r2SCAN meta-GGA predicts that tetragonal ordered PbS₀.₅Se₀.₅ (No. 129) has a computed direct band gap of 0.643 eV. In experiments on PbS0.5Se0.5 (alloy, Fm-3m), the band gap is 0.33 eV (300 K).
HSE06 hybrid DFT gives a two-dimensional structure of ZnBi₂Te₄ (at the lattice parameters of MnBi₂Te₄) a computed direct band gap of 1.595 eV.
DFT (PBE) predicts that rhombohedral NaHNb₂O₆ (No. 146) has a computed direct band gap of 2.908 eV.
r2SCAN meta-GGA predicts that trigonal Li₂RhScO₄ (No. 164) has a computed direct band gap of 1.669 eV.
HSE06@PBE predicts that monoclinic SnGe₄Si (No. 5) (+3.6% [100]/[010] shear strain) (remark: doubtful: the k-points may have missed a band edge, or a crossing of bands) has a computed direct band gap of 1.061 eV.
GW (G0W0@PBEsol) predicts that quartz-type beryllium fluoride (No. 152) (+2.25% [112̄0]/[0001] shear strain) has a computed direct band gap of 12.99 eV.
PBE+D3(BJ) gives hexagonal WSTe (No. 186) a computed direct band gap of 1.472 eV.
r2SCAN meta-GGA gives trigonal ordered Ga₀.₆₂₅Al₀.₃₇₅Se (No. 156) (+3% isotropic strain within the (0001) plane) a computed direct band gap of 1.004 eV.
GW (G0W0@PBE) predicts that Ga4Te2SeS (P3m1) has a computed direct band gap of 0.544 eV.
HSE06 hybrid DFT gives MgZnO2 (Pmn21) a computed direct band gap of 3.474 eV. In the lab, MgZnO2 (alloy, P63mc) shows a band gap of 4.5 eV (film).
DFT-LDA gives trigonal ordered In₀.₅Al₀.₅P₀.₅As₀.₅ (No. 156) (at the lattice parameters of InGaPAs) a computed direct band gap of 1.159 eV.
r2SCAN meta-GGA predicts that tetragonal Ba₂GaTaO₆ (No. 123) (-1.2% isotropic strain within the (100) plane) has a computed direct band gap of 2.042 eV.
HSE06 hybrid DFT predicts that rock-salt lanthanum nitride (No. 225) (under biaxial strain of +3% in the (001) plane, other dimensions fixed) (remark: doubtful: the step to a band edge, which was taken from another method's bands, may not hold here) has a computed direct band gap of 0.879 eV.
HSE06@PBE predicts that Al4PAs3 (P-43m) has a computed direct band gap of 2.001 eV.
GLLB-SC gives a two-dimensional structure of In₅GaSe₆ (strained +1.5% along both in-plane axes) a computed direct band gap of 2.329 eV.
HSE06@PBE predicts that CdZnS2 (R3m) has a computed direct band gap of 2.222 eV.
DFT (PBE) gives B3As2Sb (Imm2) (on the lattice of B3P2Sb) a computed direct band gap of 1.271 eV.
PBEsol0 gives monoclinic ordered Sn₀.₅Ge₀.₅Se (No. 6) (+3.6% [001]/[010] shear strain) (remark: doubtful: the step to a band edge, which was taken from another method's bands, may not hold here) a computed direct band gap of 1.136 eV.
r²SCAN+SOC gives tetragonal yttrium tantalate (No. 115) (at 9 gigapascals) a computed direct band gap of 3.345 eV. In experiments on YTaO4 (C2/c) at ambient pressure, the band gap is 5.0 eV (transmittance).
HSE06@PBE gives monoclinic ordered AlP₀.₂₅As₀.₅Sb₀.₂₅ (No. 6) (-1.5% isotropic strain within the (010) plane) a computed direct band gap of 1.493 eV.
HSE06 hybrid DFT predicts that TiSO5 (Pnma) has a computed direct band gap of 3.632 eV.
HSE06@PBE predicts that cubic potassium tantalate (+3% [110] uniaxial strain, lateral dimensions fixed) has a computed direct band gap of 4.379 eV. Measurements on unstrained KTaO3 (Pm-3m) find a smallest direct gap of 4.35 eV (single crystal, spectroscopic ellipsometry).
HSE06@PBE predicts that SnSi3C4 (P-43m) (at 4 GPa) has a computed direct band gap of 2.555 eV.
DFT-LDA predicts that orthorhombic IrSbS (No. 31) has a computed direct band gap of 0.869 eV.